Simulation summary

SCAN gives rhombohedral PbGeCSi (No. 160) (remark: doubtful: it includes the strain energy of another functional's geometry) a formation energy from the elements of 0.6 eV atom⁻¹.
BLYP+D3 gives 2H-carborundum (remark: doubtful: it includes the strain energy of another functional's geometry) a formation energy from the elements of -0.3 eV atom⁻¹. Measurements on SiC (phase not stated) find a formation enthalpy of -65.3 kJ/mol (298 K, marked uncertain).
PBE+D4 gives S substituting for N in Ga2NP (P-4m2) (1 in 8) a calculated energy separation between the highest filled and lowest empty states of 0.000 eV.
HSE06@PBE predicts that the (100) surface of orthorhombic ZnSiN2 (Pna21) (13.1 Å film) has an ionization energy of 6.6 eV.
PET-OMAD-S (machine-learned potential) predicts that tetragonal Al$_4$Sb$_2$AsBi (No. 121) has a VRH shear modulus G of 26.95 GPa, a polycrystalline Young's modulus (Hill) of 68.67 GPa, a maximum zone-centre phonon frequency ω$_{max}$ of the modelled cell of 340.8 cm-1, an E$_{mix}$ (ref. Al$_4$Sb$_3$Bi and Al$_4$As$_3$Bi, both P$\bar{4}$m2) of 8.368 meV per atom, a Poisson's ratio (Voigt–Reuss–Hill average) of 0.274 and a longitudinal wave velocity of the polycrystalline aggregate of 4.292 km s⁻¹.
r²SCAN predicts that a neutral C-on-Si antisite in Si4Ge3C (P-43m) (64-atom cell, from the pure elements) has an energy of formation of 2.6 eV.
HSE03 predicts that triclinic Bi$_3$SbSeTe$_5$ (No. 1) has a calculated band gap of 0.4 eV.
LDA predicts that a (11$\bar{2}$0)-oriented surface of trigonal GaAlNP (No. 156) (t$_{film}$ = 7.0 Å) has an electron affinity (EA) of 4.2 eV.
PBE predicts that a neutral S vacancy (site 3 of 7) in NbMo3S7Se (P3m1) (36-atom cell, from the pure elements) (remark: doubtful: it includes the strain energy of another functional's geometry) has an energy of formation of 2.8 eV.
HSE06@PBE gives aluminium arsenide a calculated band gap of 2.1 eV. Measurements on it find a band gap of 2.16 eV (approximate).
LDA gives cubic zirconium oxide sulfide (remark: doubtful: it includes the strain energy of another functional's geometry) a formation energy from the elements of -2.8 eV atom⁻¹.
revPBE+D3(BJ) gives the (001) surface of rutile SnO2 (P42/mnm) (8.1 Å film) a surface energy per unit area of 2.2 J m⁻².
PBE predicts that GaAl2Sb3 (P3m1) has a lattice parameter a of 4.404 Å, a c-axis lattice parameter of 10.78 Å, a ρ$_{calc}$ of 4.485 g/cm^3, a mean NN distance of 2.695 Å and a minimum interatomic distance of 2.691 Å.
PBEsol gives the (10-10) surface of CoPd (P63/mmc) (6.9 Å film) a mean NN distance of 2.505 Å, a separation of the film's two opposite outermost atomic planes of 5.962 Å and a minimum interatomic distance of 2.452 Å.
LDA predicts that a 2D sheet of rhombohedral yttrium monochloride (No. 166) (layer count 1) has a work function of 5.0 eV.
PBEsol gives a (100)-oriented surface of tetragonal SiGeC$_2$ (No. 115) (d$_{slab}$ = 4.7 Å, hydrogen termination) a calculated smallest valence-to-conduction band gap at the same k-point of 2.765 eV.
PBEsol predicts that the (110) surface of TiRhCoAl (P4mm) (4.2 Å film) has a work function of 4.6 eV.
Stillinger-Weber (force field) gives orthorhombic CdHg$_2$S$_3$ (No. 36) a compression modulus of 66 GPa.
optB88-vdW predicts that Cu4TiP2As2 (P4/mmm) has a density of states within about 0.4 eV of the Fermi energy of 0.533 states/eV per atom.
PBE predicts that V$_\text{Hf}^{0}$ in hexagonal HfTaN$_2$ (No. 187) (supercell size: 36 atoms) has a mean outward relaxation of the nearest neighbours around the defect of 0.064 Å and a greatest distance moved by any host atom of 0.082 Å.
r2SCAN+D3(BJ)-ATM gives monoclinic Mo$_2$S$_3$Se (No. 6) a calculated maximum gap around the Fermi energy of 1.004 eV and a calculated energy separation between the highest filled and lowest empty states of 1.004 eV. As measured, Mo2S3Se (alloy, P63/mmc) has an optical gap of 1.79 eV (1 layer, photoluminescence).
PW91 predicts that rhombohedral InGaSbBi (No. 160) (remark: doubtful) has a density of states within about 0.4 eV of the Fermi energy of 0.115 states/eV per atom.
PBE0@PBE predicts that the (11-20) surface of Al2O3 (R-3) (9.6 Å film) has an electron affinity (EA) of 2.8 eV. Experimentally, Al2O3 (amorphous) has an electron affinity of 3 eV.
LDA predicts that tetragonal BaCaPd$_4$As$_4$ (No. 139) (remark: doubtful: it includes the strain energy of another functional's geometry) has an E$_{mix}$ (ref. BaPd$_2$As$_2$ and CaPd$_2$As$_2$, both P4/mmm) of 19.44 meV per atom.